GeCl<sub>2</sub>F<sub>3</sub>I (Cmce) by Hartree-Fock -> calculated minimum direct energy gap 10.54 eV
Ga<sub>2</sub>BN<sub>3</sub> (Imm2), at p = 5 GPa by evGW@r2SCAN -> calculated minimum direct energy gap 4.768 eV
YClAt<sub>2</sub> (R3m), lattice fixed to that of LaClAt<sub>2</sub> by M11 -> calculated minimum direct energy gap 7.241 eV
Hg<sub>2</sub>Cd<sub>3</sub>Te<sub>5</sub> (R3m) by HSE06 -> calculated minimum direct energy gap 0.695 eV
LiGaSe<sub>2</sub> (Ibam) by HSE06+D3 -> calculated minimum direct energy gap 3.376 eV, directionally averaged hole effective mass (harmonic mean) 0.483 m0; vs observed: LiGaSe2 (Pna21): band gap 3.66 eV (at 80 K, from the optical absorption edge, on a single crystal)
CsCuGeF<sub>6</sub> (P312) by HSE06 -> calculated minimum direct energy gap 3.165 eV
Sr2AlNbO6 (Fm-3m), +1.5% biaxial strain in the (001) plane by HSE06 -> calculated minimum direct energy gap 4.502 eV, E<sub>strained</sub> − E<sub>unstrained</sub> 5.384 meV atom⁻¹, average in-plane stress (tensile positive) 4.771 GPa
Na<sub>3</sub>Ag<sub>3</sub>As<sub>2</sub> (R-3m), lattice fixed to that of Na<sub>3</sub>Ag<sub>3</sub>Sb<sub>2</sub> by mBEEF -> calculated minimum direct energy gap 0.877 eV